| crystal | symmetry | system | measured | theory | remark | result |
|---|---|---|---|---|---|---|
| trigonal Ge3Si2Sn7 | #156 | - | - | r2SCAN meta-GGA | - | volume per atom 29.4 Å3/atom |
| trigonal Mn2Ni9Pt | #164 | - | - | PET-OMat-S (machine-learned potential) | - | isotropic aggregate V_S 2.953 km/s; θ_D from elastic constants 433.9 K |
| rhombohedral Sb2Se2Te | #160 | - | - | rVV10 | - | theoretical lowest direct bandgap 0.275 eV |
| hexagonal CsPZn | #187 | - | - | HSE06 hybrid DFT | - | theoretical lowest direct bandgap 1.443 eV |
| diamond cubic Si | Fd-3m | - | thermal conductivity = 150 W/(m K) (diamond cubic, 300 K) | r2SCAN meta-GGA | - | direction-averaged lattice contribution to the thermal conductivity at room temperature 162.4 W m⁻¹ K⁻¹; average κ_L at room temperature (isotopically pure) 172.5 W m⁻¹ K⁻¹ |
| Hg3Zn2Te5 | I-4m2 | +2.4% uniaxial strain along [001] | - | r2SCAN meta-GGA | - | volume per atom 32.8 Å3/atom |
| Ba2La4SO7 | R3m | +1.5% biaxial strain in the (0001) plane | - | r2SCAN+SOC | - | theoretical bandgap energy 3.90 eV |
| ScRhCuSi | F-43m | - | - | HSE06 hybrid DFT | - | formation energy from the elements -0.73 eV atom⁻¹ |
| tetragonal Mg2SiSnSr | #107 | - | - | r2SCAN meta-GGA | - | volume per atom 25.3 Å3/atom |
| orthorhombic C4MoTa2W | #25 | - | - | GGA-PBEsol | - | compression modulus 346 GPa |
| monoclinic Al4Ge3P4Si | #8 | -1% biaxial strain in the (001) plane | - | HSE06 hybrid DFT | - | theoretical lowest direct bandgap 1.484 eV |
| BaZn2GeSi | I4mm | - | - | vdW-DF3-opt2 | - | volume per atom 20.8 Å3/atom |
| tetragonal AuBa4Zn | #123 | - | - | GGA-PBEsol | - | compression modulus 18 GPa |
| Be4ZnSe5 | R3m | - | - | GGA-PBEsol | - | θ_D from elastic constants 398.0 K |
| monoclinic AuCuGa2Se3Te | #8 | - | - | r2SCAN meta-GGA | - | volume per atom 24.5 Å3/atom |
| In5PAs4 | R3m | - | - | r2SCAN meta-GGA | doubtful: the gap is so narrow that the bands may be inverted | m_e* 0.02 m_0 |
| orthorhombic O (oxygen) | #67 | - | - | HSE06+D3 | without LO-TO splitting | highest Γ-point phonon frequency 1720 cm^-1 |
| rhombohedral Br6PdPt | #148 | - | - | HSE06 hybrid DFT | - | DOS near E_F (about ±0.2 eV) 0.622 states/eV per atom |
| tetragonal HfPS | #129 | - | - | SG4 | - | minimum optical phonon frequency ω_min at the Γ point (imaginary modes negative) 76.69 cm^-1 |
| tetragonal Ag2MgS4Sn | #111 | - | - | mBEEF | - | formation energy from the elements -0.63 eV atom⁻¹ |
| monoclinic Ba2BiLaO6 | #12 | -3% uniaxial strain along [010] | - | HSE06 hybrid DFT | without LO-TO splitting | highest Γ-point phonon frequency 679 cm^-1 |
| orthorhombic CsInSe | #63 | - | - | GGA-PBEsol | without LO-TO splitting | highest Γ-point phonon frequency 174 cm^-1 |
| rhombohedral GeO8Pb3 | #148 | - | - | rev-vdW-DF2 | - | formation energy from the elements -1.12 eV atom⁻¹ |
| rhombohedral B2O6SiSr | #148 | - | - | HSE06 hybrid DFT | without LO-TO splitting | highest Γ-point phonon frequency 1284 cm^-1 |
| monoclinic MoNV2 | #12 | - | - | HSE06 hybrid DFT | - | theoretical bandgap energy 0.00 eV |
| tetragonal CuGa2Ni | #119 | - | - | HSE06 hybrid DFT | - | volume per atom 12.8 Å3/atom |
| Cu2ZnSnS4 | I-42m | - | - | DFT-LDA | - | minimum optical phonon frequency ω_min at the Γ point (imaginary modes negative) 76.77 cm^-1 |
| zircon-type lutetium orthovanadate | #141 | +2.4% biaxial strain in the (001) plane | unstrained LuVO4 (I41/amd): volume = 12.80 Å³/atom (298 K, diffraction) | SevenNet-0+D3(BJ) (machine-learned potential) | - | volume per atom 13.3 Å3/atom |
| monoclinic AgC2Cu | #12 | on the lattice of AgCuO2 | - | DFT-LDA | - | DOS near E_F (about ±0.2 eV) 0.260 states/eV per atom; mean Fermi speed 3.829 10⁵ m/s |
| monoclinic AuCoNa2O4 | #8 | - | - | r2SCAN+rVV10 | - | magnetic moment 0.00 μ_B/atom |
| rock-salt ZnO | Fm-3m | - | - | r2SCAN+D3(BJ) | - | largest normal-mode wavenumber at the simulation cell's Brillouin-zone center 506.5 cm^-1 |
| hexagonal AuLuO2 | #194 | - | - | r2SCAN+D3(BJ) | - | m_h* (harmonic average over directions) 0.686 m_0 |